Within MACE-MPA-0 (machine-learned potential), ordered Ba0.75Sr0.25CuO2 (space group Cm) is found to have an average volume per atom of 16.5 Å3/atom. A neutral Si vacancy (site 2 of 2) in Mg3Y2Si3N8 (space group Pm) (32-atom cell, from the pure elements) was studied in r2SCAN, where its formation enthalpy equals 10.89 eV. Within r2SCAN, Ca2 O4 Zr1(100) (space group Pbam) (5.7 Å film) is found to have an IP of 5.28 eV. Cr1 Mo3 Nb4 (space group P4/mmm) was studied in PBEsol+DMFT, where its largest local d moment surviving at long times in the paramagnet equals 0.368 Bohr magnetons and its maximum instantaneous local moment of a d shell equals 2.031 Bohr magnetons. Ga1 In2 P2 Sb1 (space group Cm) was studied in r2SCAN, where its cell parameter a equals 13.99 Å, its length of lattice vector b equals 4.197 Å and its c lattice constant equals 5.975 Å. Within r2SCAN, a substitutional Ge impurity at the Sb site (Ge_{Sb}) in Pd6 Sb1 Sc1 (space group P4/mmm) (1 in 4) is found to have a substitution energy E_sub of 0.25 eV. Within vdW-DF-C09, W substituting for Ge in α-cristobalite GeO2 (space group P41212) (1 in 8) is found to have a net spin magnetisation per cell of 1.926 Bohr magnetons and a maximum atom-resolved spin moment of 1.287 Bohr magnetons. Within HISS, Pt3 Yb1(111) (space group Pm-3m) (9.3 Å film) is found to have a work function φ of 4.24 eV. Pt1 S6 Sn1 Zr1 (space group Cm) was studied in HSE06, where its computed bandgap energy equals 1.96 eV. Within r2SCAN, Ba2 F6 Mg1(100) (space group I4/mmm) (8.0 Å film) is found to have a computed bandgap energy of 6.65 eV. Ni1 Pd1 Sn1 (space group P2_1/m) was studied in PBEsol, where its formation energy equals -0.38 eV/atom. Au4 Cu5 Ni1(110) (space group P4/mmm) (4.1 Å film) was studied in AM05 (remark: doubtful: it includes the strain energy of another functional's geometry), where its specific surface energy equals 1.76 J/m^2. Within LDA, a substitutional Sc impurity at the Ca site (Sc_{Ca}) in Ca1 Cu3 O4 (space group Cmmm) (1 in 4) is found to have a density of states within about 0.4 eV of the Fermi energy of 0.363 states/eV per atom, a net spin magnetisation per cell of 0.000 Bohr magnetons and a maximum atom-resolved spin moment of 0.000 Bohr magnetons. Within PBEsol, Nb8 Ta3 (space group C2/m) is found to have an average volume per atom of 17.5 Å3/atom. Rb2LiDyBr6 (space group P4/mmm) was studied in r²SCANh, where its net magnetic moment μ equals 0.50 μB/atom. An isolated sheet of Ni2 Ta1 Te3 (space group P2_1/m) (2 layers) was studied in rVV10, where its cleaving energy equals 0.48 J/m^2. strontium metaniobate (SrNb2O6) (space group C2/m) was studied in r2SCAN, where its average volume per atom equals 14.7 Å3/atom. In experiments on SrNb2O6 (P21/c), the volume is 13.18 Å³/atom (diffraction). Within BEEF-vdW, a substitutional Al impurity at the vanadium site (Al_{V}) in MAX-phase V2GaC (1 in 16) is found to have a density of states within about 0.4 eV of the Fermi energy of 0.583 states/eV per atom. In2 S1 Se2 (space group I4_1md) was studied in HSE06, where its computed largest gap near E_F equals 2.337 eV and its computed energy gap between occupied and unoccupied states equals 2.337 eV. Within HSE03, a neutral O vacancy (3-fold site) in CuSO3 (space group C2/m) (30-atom cell) is found to have a computed largest gap near E_F of 1.762 eV, a computed energy gap between occupied and unoccupied states of 0.913 eV, a net spin magnetisation per cell of 0.000 Bohr magnetons and a maximum atom-resolved spin moment of 0.721 Bohr magnetons. Mn1 V4 W3(110) (space group P4/mmm) (4.2 Å film) was studied in PBEsol, where its density of states within about 0.2 eV of the Fermi energy equals 1.467 states/eV per atom. Cl2 Lu1 O2 Yb1 (space group P2/m) was studied in MACE-MPA-0 (machine-learned potential) (remark: doubtful: it includes the strain energy of another functional's geometry), where its ΔH_mix relative to YbOCl (R-3m) and LuOCl (R-3m) equals -19.39 meV/atom. Within PBEsol, As1 C2 Hf4 Se1 (space group P-6m2) is found to have a c33 of 331.6 GPa, a c44 of 157.7 GPa, a Poisson's ratio ν_H in the Hill approximation of 0.222, a polycrystalline longitudinal elastic wave velocity v_l of 5.337 km/s, a polycrystalline shear wave velocity of 3.189 km/s and a Debye characteristic temperature from elastic data of 422.0 K. Hf substituting for Co in Heusler TiCo2Al (space group Fm-3m) (1 in 16) was studied in r2SCAN (remark: doubtful), where its cell parameter a equals 5.875 Å, its mean dopant-site bond length (CN = 8) equals 2.681 Å and its ΔV_atom/V_atom equals 3.981 %. Ru substituting for Sn in L12 Pd3Sn (space group Pm-3m) (1 in 8) was studied in PBEsol+SOC (remark: doubtful: the moment doesn't fit the electron count, so bands are partly filled on this k-mesh), where its net spin magnetisation per cell equals 3.781 Bohr magnetons, its maximum atom-resolved spin moment equals 2.152 Bohr magnetons and its highest atom-resolved orbital moment m_L in absolute value equals 0.074 Bohr magnetons. Within r2SCAN, a substitutional In impurity at the Mg site (In_{Mg}) in As4 Cu2 Mg2 Sr3 (space group P-3m1) (1 in 8) is found to have a substitution energy E_sub of 1.83 eV. Mo2 Ta1 Ti1 W2 (space group I4/mmm) was studied in MACE-MPA-0 (machine-learned potential), where its K_0 equals 267 GPa. Within BLYP, Ca2 Zn3(100) (space group Immm) (6.6 Å film) is found to have a specific surface energy of 0.78 J/m^2. Within r²SCAN+SOC, a neutral Ir vacancy (V_{Ir}) in Ir3 Rh1 Sr2 (space group R-3m) (24-atom cell) is found to have a density of states within about 0.4 eV of the Fermi energy of 0.880 states/eV per atom. Within r2SCAN, La substituting for Y in YScCu2Te4 (space group P2/m) (1 in 4) is found to have a cell parameter a of 6.883 Å, a length of lattice vector b of 4.292 Å, a c lattice constant of 7.528 Å, a mean dopant-site bond length (CN = 6) of 3.149 Å and a ΔV_atom/V_atom of 1.581 %. Neutral antisite Mn on the Ge sublattice (Mn_{Ge}) (site 1 of 3) in Cu3 Ge4 La2 Mn1 (space group P-4m2) (30-atom cell, from the pure elements) was studied in r²SCAN+rVV10, where its formation enthalpy equals 0.72 eV. Mo2 Rh1 Ti2(110) (space group I4/mmm) (6.6 Å film) was studied in r2SCAN, where its density of states within about 0.2 eV of the Fermi energy equals 1.082 states/eV per atom.